Crystal	Symmetry	measured	Method	Remark	Result
monoclinic NaNi3AlO5	P2_1/m	-	r²SCAN	-	largest atomic magnetic moment 1.60 Bohr magnetons; net magnetization 0.00 T; energy of the lowest non-ferromagnetic order relative to the ferromagnetic state -113 meV per magnetic atom
trigonal vanadium(II) bromide	P-3m1	-	HSE06+D3	-	largest atomic magnetic moment 2.55 Bohr magnetons; net magnetization 0.00 T; energy of the lowest non-ferromagnetic order relative to the ferromagnetic state -31 meV per magnetic atom
cubic YMnNi4	F-43m	-	r²SCAN	-	largest atomic magnetic moment 4.14 Bohr magnetons; net magnetization 0.80 T; abs((N_↑ − N_↓)/(N_↑ + N_↓)) at EF 73 %
rhombohedral KFe7O11	R-3m	-	r²SCAN+U	-	largest atomic magnetic moment 3.96 Bohr magnetons; net magnetization 0.54 T; energy of the lowest non-ferromagnetic order relative to the ferromagnetic state -245 meV per magnetic atom
Mn2AsO6	P1	-	r²SCAN+U	-	largest atomic magnetic moment 3.39 Bohr magnetons; net magnetization 0.00 T; energy of the lowest non-ferromagnetic order relative to the ferromagnetic state -0.6 meV per magnetic atom
tetragonal Zr2Co	I4/mcm	-	r²SCAN	-	largest atomic magnetic moment 0.87 Bohr magnetons; net magnetization 0.00 T; abs((N_↑ − N_↓)/(N_↑ + N_↓)) at EF 0.0 %; energy of the lowest non-ferromagnetic order relative to the ferromagnetic state -20 meV per magnetic atom
tetragonal Mg3Mn4Fe9As8	P4mm	-	r²SCAN	-	largest atomic magnetic moment 4.04 Bohr magnetons; net magnetization 0.24 T; abs((N_↑ − N_↓)/(N_↑ + N_↓)) at EF 66 %; energy of the lowest non-ferromagnetic order relative to the ferromagnetic state -96 meV per magnetic atom
monoclinic RbNiFeF7	Pc	-	r²SCAN+U	-	largest atomic magnetic moment 4.02 Bohr magnetons; net magnetization 0.00 T; energy of the lowest non-ferromagnetic order relative to the ferromagnetic state -19 meV per magnetic atom
LiNbO3-type manganese metastannate	-	-	r²SCAN	-	largest atomic magnetic moment 4.11 Bohr magnetons; net magnetization 0.00 T; energy of the lowest non-ferromagnetic order relative to the ferromagnetic state -32 meV per magnetic atom
orthorhombic CsFeO2	Pca2_1	CsFeO2 (Pbca): ordered moment = 3.9 μB (for Fe, neutron powder diffraction)	HSE	-	largest atomic magnetic moment 3.71 Bohr magnetons; net magnetization 0.00 T; energy of the lowest non-ferromagnetic order relative to the ferromagnetic state -339 meV per magnetic atom
hexagonal Tm3Lu3AuBi2	P-62m	-	r²SCAN	4f moments left out	largest atomic magnetic moment 0.33 Bohr magnetons; net magnetization 0.20 T; abs((N_↑ − N_↓)/(N_↑ + N_↓)) at EF 21 %; energy of the lowest non-ferromagnetic order relative to the ferromagnetic state 11.7 meV per magnetic atom
CaGd2Te2S2	R-3m	-	r²SCAN+D3	-	largest atomic magnetic moment 6.97 Bohr magnetons; net magnetization 0.00 T; energy of the lowest non-ferromagnetic order relative to the ferromagnetic state -1 meV per magnetic atom
monoclinic BaMnRuH6	Cc	-	r²SCAN	-	largest atomic magnetic moment 3.71 Bohr magnetons; net magnetization 0.00 T; energy of the lowest non-ferromagnetic order relative to the ferromagnetic state -32 meV per magnetic atom
double perovskite Ca2MnWO6	-	ordered moment = 4.91 μB (for Mn, 1.9 K, neutron powder diffraction)	r²SCAN+rVV10	-	largest atomic magnetic moment 4.06 Bohr magnetons; net magnetization 0.00 T; energy of the lowest non-ferromagnetic order relative to the ferromagnetic state -23 meV per magnetic atom
orthorhombic TcO(SO4)	Cmc2_1	-	r²SCAN	-	largest atomic magnetic moment 1.14 Bohr magnetons; net magnetization 0.00 T; energy of the lowest non-ferromagnetic order relative to the ferromagnetic state -316 meV per magnetic atom
tetragonal WMnB2	I4_1md	-	r²SCAN	-	largest atomic magnetic moment 2.42 Bohr magnetons; net magnetization 0.00 T; abs((N_↑ − N_↓)/(N_↑ + N_↓)) at EF 0.0 %; energy of the lowest non-ferromagnetic order relative to the ferromagnetic state -4.5 meV per magnetic atom
Rb2NaFeF6	Fm-3m	-	r²SCAN	-	largest atomic magnetic moment 4.03 Bohr magnetons; net magnetization 0.00 T; energy of the lowest non-ferromagnetic order relative to the ferromagnetic state -1 meV per magnetic atom
tetragonal MnCrS2	P-4m2	-	r²SCAN	-	largest atomic magnetic moment 4.08 Bohr magnetons; net magnetization 0.14 T; abs((N_↑ − N_↓)/(N_↑ + N_↓)) at EF 100 %; energy of the lowest non-ferromagnetic order relative to the ferromagnetic state -129 meV per magnetic atom
orthorhombic LiMnFeO4	Imma	-	r²SCAN+rVV10	-	largest atomic magnetic moment 3.53 Bohr magnetons; net magnetization 0.35 T; energy of the lowest non-ferromagnetic order relative to the ferromagnetic state -179 meV per magnetic atom
monoclinic FeRhF8	C2/m	-	r²SCAN+U	-	largest atomic magnetic moment 4.07 Bohr magnetons; net magnetization 0.00 T; energy of the lowest non-ferromagnetic order relative to the ferromagnetic state -45 meV per magnetic atom
cubic UCo2Sn	Fm-3m	-	r²SCAN	-	largest atomic magnetic moment 2.09 Bohr magnetons; net magnetization 0.08 T; abs((N_↑ − N_↓)/(N_↑ + N_↓)) at EF 80 %; energy of the lowest non-ferromagnetic order relative to the ferromagnetic state -79.7 meV per magnetic atom
monoclinic Pb2ZnOsO6	C2/m	-	r²SCAN	-	largest atomic magnetic moment 0.95 Bohr magnetons; net magnetization 0.19 T; abs((N_↑ − N_↓)/(N_↑ + N_↓)) at EF 100 %; energy of the lowest non-ferromagnetic order relative to the ferromagnetic state 28 meV per magnetic atom
tetragonal Ba2MnI2F4	I4/mmm	-	r²SCAN+rVV10	-	largest atomic magnetic moment 4.19 Bohr magnetons; net magnetization 0.00 T; energy of the lowest non-ferromagnetic order relative to the ferromagnetic state -17.9 meV per magnetic atom
L12 MnNi3	Pm-3m	ordered moment = 3.2 μB (for Mn, ordered alloy), saturation magnetisation = 1.11 T (Cu3Au type, ordered, annealed near 400 C, low temperature, approximate)	r²SCAN	-	largest atomic magnetic moment 3.54 Bohr magnetons; net magnetization 1.45 T; abs((N_↑ − N_↓)/(N_↑ + N_↓)) at EF 30 %